filled skutterudite CeOs4P12: calculated and measured properties

### Lattice constant a
| source | value | notes |
|---|---|---|
| HSEsol | 8.009 Å | calculated |
| optB88-vdW | 8.153 Å | calculated |
| HSE06 | 8.052 Å | calculated |
| r2SCAN+rVV10 | 8.074 Å | calculated |
| B3LYP | 8.175 Å | calculated |
| LDA | 8.009 Å | calculated |
| PBE | 8.119 Å | calculated |
| optB86b-vdW | 8.103 Å | calculated |
| PBEsol | 8.046 Å | calculated |
| PBE0 | 8.05 Å | calculated |
| r2SCAN+D4 | 8.067 Å | calculated |
| BLYP | 8.27 Å | calculated |
| HSE06+D3 | 7.963 Å | calculated |
| r2SCAN | 8.087 Å | calculated |
| lab | 8.063 Å | X-ray diffraction |
| lab | 8.075 Å | skutterudite |

### Bulk modulus
| source | value | notes |
|---|---|---|
| r2SCAN, Reuss's bound at 300 K | 181 GPa | calculated |
| vdW-DF2 | 131 GPa | calculated |
| PBEsol, Reuss's bound at 300 K, on the crystal relaxed again in that | 186 GPa | calculated |
| PBE | 176 GPa | calculated |
| SCAN | 194 GPa | calculated |
| vdW-DF3-opt2 | 179 GPa | calculated |
| LDA | 197 GPa | calculated |
| revPBE | 170 GPa | calculated |
| LAK | 178 GPa | calculated |
| r2SCAN+D3 | 195 GPa | calculated |
| PBE0 | 201 GPa | calculated |
| r2SCAN | 188 GPa | calculated |
| PBEsol | 192 GPa | calculated |
| rVV10 | 160 GPa | calculated |
| lab | 150 GPa | filled skutterudite, LaFe4P12 type, x-ray diffraction |

### Band gap
| source | value | notes |
|---|---|---|
| RPBE | 0.21 eV | calculated |
| PBEsol | 0.23 eV | calculated |
| HSE06 | 0.08 eV | calculated |
| B3LYP | 0.35 eV | calculated |
| LDA | 0.21 eV | calculated |
| r2SCAN+rVV10, corrected for spin-orbit coupling | 0.16 eV | calculated |
| r2SCANh | 0.27 eV | calculated |
| r2SCAN | 0.20 eV | calculated |
| r2SCAN0 | 0.00 eV | calculated |
| BLYP | 0.12 eV | calculated |
| optB88-vdW | 0.19 eV | calculated |
| AM05 | 0.22 eV | calculated |
| PBE | 0.00 eV | calculated |
| PBE0 | 0.60 eV | calculated |
| lab | 0.3 eV | optical gap, filled skutterudite, optical |